Simulation summary

Compound  Space group  Case  measured  Theory  Remark  Result
Na2 Sb1 Sc1 Te4  P2/m, monoclinic  -  -  GGA-PBEsol  without LO-TO splitting  highest Γ-point phonon frequency 217 cm-1
VMg3Se4  P-43m  -  -  GGA-PBEsol  -  ΔH_f -0.79 eV atom⁻¹
wurtzite magnesium selenide  P6₃mc, hexagonal  ε_[11̄00] = +2.25%, uniaxial  -  GGA-PBEsol  without LO-TO splitting  highest Γ-point phonon frequency 283 cm-1
half-Heusler NbIrGe  F-43m  -  -  v2-sregTM  -  average electron effective mass 0.25 m_e
InAlSe2  Cm  -  -  HSE06 hybrid DFT  -  lattice constant a 6.362 Å; cell parameter along the b axis 12.79 Å; c 6.390 Å; mass density 4.385 g/cc; mean nearest-neighbor separation 2.546 Å; lattice parameter β (conventional cell) 119.1 degrees
TaRu2Si  P4/mmm  on the lattice of WRu2Si  -  r2SCAN meta-GGA  -  mean nearest-neighbor separation 2.547 Å; average distance from the Ta site to its 12 nearest neighbors 2.792 Å
Hf1 S4 Sr2  I4/mmm, tetragonal  -  -  MACE-MPA-0 (machine-learned potential)  -  arithmetic mean of the Voigt and Reuss shear moduli 30.76 GPa; Young's modulus (Voigt–Reuss–Hill average) 79.74 GPa; stiffness matrix element C11 127.0 GPa; stiffness matrix element C12 26.23 GPa; stiffness matrix element C13 38.05 GPa; stiffness matrix element C33 128.7 GPa
Al3 As3 In2 P2  R3m, rhombohedral  (0001)-plane biaxial strain: +0.5%  -  GGA-PBEsol  without LO-TO splitting  highest Γ-point phonon frequency 439 cm-1
Ag1 Sn2  Fm3̄m, cubic  ε_biax = +1.6% in the (111) plane, all other strains zero  -  r2SCAN meta-GGA  -  mean nearest-neighbor separation 2.939 Å; minimum first-shell distance around Sn 2.939 Å; longest Sn–X distance (X = first-shell neighbor) 2.951 Å
Cl5 Fr2 Nb1 Se1  I4mm, tetragonal  -  -  GGA-PBEsol  -  static ε_r 7.3
F6 Ge1 Pd1  R3̄m, rhombohedral  -  -  GGA-PBEsol  doubtful  mass density 3.594 g/cc; lattice constant a 8.871 Å; c 5.960 Å; average distance from the Ge site to its 12 nearest neighbors 2.860 Å
L12 Fe₃Ge  -  (001)-plane biaxial strain: +1.6%  unstrained Fe3Ge (P63/mmc): volume 12.21 Å³/atom (diffraction)  SevenNet-l3i5 (machine-learned potential)  -  atomic volume 12.3 Å3/atom